{"formula": "Ni5Pb", "sg": "R32, rhombohedral", "xc": "GGA-PBEsol", "density of states within about 0.2 eV of the Fermi level [states/eV per atom]": 1.414, "spin polarisation near the Fermi level [%]": -22.45, "largest spin moment on one atom [μB]": 0.170}
{"formula": "Ga2AlN3", "sg": "P3m1, trigonal", "xc": "BLYP", "calculated smallest direct gap [eV]": 2.576, "measured": "Ga2AlN3 (alloy, P63mc): band gap 4.09 eV (film, photoluminescence peak)"}
{"formula": "CoAlGe", "sg": "P4/nmm, tetragonal", "xc": "DFT-LDA", "net moment [μB/atom]": 0.00}
{"formula": "ordered Hf0.5Zr0.5Pt2Ni", "sg": "I4/mmm, tetragonal", "xc": "SG4", "density of states within about 0.4 eV of the Fermi level [states/eV per atom]": 0.324, "highest zone-centre vibration of the computed cell [cm⁻¹]": 223.6}
{"formula": "Rb4BeP2", "sg": "R-3m", "xc": "HSE", "calculated band gap [eV]": 1.55}
{"formula": "NiInGe", "sg": "F-43m", "xc": "HSE", "remark": "doubtful: it includes the strain energy of another functional's geometry", "energy of formation [eV/atom]": -0.16}
{"formula": "MgIr3", "sg": "Imm2, orthorhombic", "case": "ε_biax = -0.75% in the (001) plane", "xc": "DFT-LDA", "density of states within about 0.2 eV of the Fermi level [states/eV per atom]": 0.449, "mean Fermi velocity [10⁵ m/s]": 5.793, "energy relative to the unstrained cell [meV/atom]": 2.688, "mean in-plane stress, positive in tension [GPa]": -4.216}
{"formula": "Sc3GaO", "sg": "Pm-3m, cubic", "xc": "HSE", "volume [Å³/atom]": 16.3}
{"formula": "TiV2S3Se3", "sg": "P3m1", "xc": "SCAN", "density of states within about 0.2 eV of the Fermi level [states/eV per atom]": 0.397, "spin polarisation near the Fermi level [%]": 71.24, "largest spin moment on one atom [μB]": 1.311}
{"formula": "ScZn2Ga", "sg": "P4/mmm, tetragonal", "xc": "HSE", "remark": "doubtful: it includes the strain energy of another functional's geometry", "energy of formation [eV/atom]": -0.39}
{"formula": "ordered In0.5Ga0.25Al0.25P", "sg": "I-4, tetragonal", "xc": "GFN1-xTB (tight binding)", "volume [Å³/atom]": 23.8}
{"formula": "Cs2LiAlF6", "sg": "P-3m1, trigonal", "xc": "HSE", "calculated smallest direct gap [eV]": 9.395}